ordered Hf0.5Zr0.5O2 (space group Cmmm) was studied in GGA-PBE (remark: doubtful: it includes the strain energy of another functional's geometry), where its relative total energy (P21 phase taken as zero) equals 33.36 meV atom⁻¹.

ordered In0.75Ga0.25 (space group Cmmm) (under biaxial strain of -1.5% in the (100) plane) was studied in PET-OMat-S (machine-learned potential), where its atomic volume equals 25.1 Å^3/atom.

Ga2Al2As3Bi (space group Pm) (under biaxial strain of +3% in the (001) plane) was studied in PET-OMat-S (machine-learned potential), where its strain energy equals 16.64 meV atom⁻¹ and its mean in-plane normal stress in the tension-positive convention equals 3.225 GPa.

Ag3CuAl8 (space group C222) (+1.6% biaxial strain in the (001) plane) was studied in PET-OMAD-S (machine-learned potential), where its atomic volume equals 16.8 Å^3/atom.

Pb2TiSnO6 (space group P4/mmm) was studied in GGA-PBE, where its calculated direct band gap equals 2.199 eV.

ordered In0.5Ga0.5Sb (space group P3m1) was studied in GGA-PBEsol, where its atomic volume equals 31.5 Å^3/atom.

SrPbTi2O6 (space group Amm2) (-1% biaxial strain in the (001) plane) was studied in SevenNet-l3i5+D3(BJ) (machine-learned potential), where its strain energy equals 1.973 meV atom⁻¹ and its mean in-plane normal stress in the tension-positive convention equals -2.399 GPa.

MoZrCN (space group P3m1) (uniaxial [0001] strain of +3%, laterally clamped) was studied in r²SCAN, where its mean NN distance equals 2.252 Å, its shortest center-to-vertex distance in the C coordination polyhedron equals 2.197 Å and its maximum first-shell C–neighbour separation r_max equals 2.408 Å.

KAs4O6I (space group P6/mmm) (+1.5% biaxial strain in the (0001) plane) was studied in PET-OMat-S (machine-learned potential), where its strain energy equals 4.424 meV atom⁻¹ and its mean in-plane normal stress in the tension-positive convention equals 2.307 GPa.

CuNiCo (space group P3m1) (uniaxially strained by -0.8% along [11-20]) was studied in EAM (force field), where its atomic volume equals 11.2 Å^3/atom.

Pb5Se3Te2 (space group C2/m) was studied in GFN1-xTB (tight binding), where its atomic volume equals 27.6 Å^3/atom.

Within GGA-PBE, hexagonal ZnS (uniaxially strained by -3% along [1-100]) is found to have an effective mass of electrons of 0.17 m_e. As measured, unstrained ZnS (P63mc) has an electron mass of 0.28 m_e (experimental value quoted from Madelung's 1992 compilation).